Task: estimate the PBE result for cubic rubidium germanium bromide (Pm-3m).
Answer: E_form -1.17 eV per atom

Task: estimate the PBE result for Ba3Ti2PbO9 (Amm2) (at 16 GPa).
Answer: calculated energy gap 2.01 eV

Task: estimate the vdW-DF2 result for In4PAs2Sb (Amm2).
Answer: E_form -0.18 eV per atom

Q: What does HSE06 give for VHfO4 (Pc) (-3% biaxial strain in the (001) plane)?
A: The calculated energy gap is 2.45 eV.

Q: What does PBE give for PZT 60/40 (Pb5Zr3Ti2O15) (R3m) (-2.4% biaxial strain in the (0001) plane)?
A: The electron effective mass is 1.73 m_e.

Experiment gives ZnMgO2 (alloy, P63mc) a band gap of 4.5 eV (film).
Q: What does GLLB-SC give for ZnMgO2 (P3m1) (+3% biaxial strain in the (0001) plane)?
A: The calculated minimum direct band gap is 3.799 eV.

Q: What does PBE+D3 give for Na3SbSeS3 (R3m)?
A: The hole effective mass (harmonic mean over directions) is 0.942 m_e.

Q: What does PBEsol give for Au4Pd (C2/m) (-3% biaxial strain in the (010) plane)?
A: The cell parameter a is 9.148 Å, the lattice constant b is 3.065 Å, the c is 6.745 Å, the ρ is 18.19 g cm⁻³, the ⟨d_NN⟩ is 2.759 Å and the distance from palladium to the closest atom in its first coordination shell is 2.773 Å.

Q: What does HSE06@PBE give for Ga3In2AlN6 (Cm) (+1.5% uniaxial strain along [100], other dimensions held)?
A: The calculated energy gap is 1.96 eV.

Q: What does MACE-MPA-0 (machine-learned potential) give for MnCdSe2 (R-3m) (+2.4% biaxial strain in the (0001) plane)?
A: The volume per atom is 22.7 Å3/atom.

Experiment gives BN (F-43m) a volume of 5.91 Å³/atom (diffraction).
Q: What does MACE-MPA-0 (machine-learned potential) give for rock salt boron nitride?
A: The volume per atom is 5.3 Å3/atom.

Task: estimate the PET-OMat-S (machine-learned potential) result for MoCr3O12 (Cmmm) (remark: without LO-TO splitting).
Answer: top zone-centre optical mode 746 1/cm

Task: estimate the r2SCAN result for V4HfN5 (I4/m).
Answer: ρ 7.981 g cm⁻³, ⟨d_NN⟩ 1.988 Å, cell parameter a 6.740 Å, c 4.142 Å and average of the 6 shortest interatomic distances from the V site 2.118 Å

Task: estimate the GFN1-xTB (tight binding) result for Ge5Si3 (P3m1) (+1.2% biaxial strain in the (0001) plane).
Answer: strain energy per atom 3.193 meV/atom and average in-plane stress (σ_xx + σ_yy)/2 (tensile > 0) 1.804 GPa

Task: estimate the PBEsol result for SnIr2Li (Fm-3m).
Answer: volume per atom 14.4 Å3/atom

Task: estimate the PBE0@PBE result for AuYRb2Cl6 (Fm-3m).
Answer: calculated energy gap 4.20 eV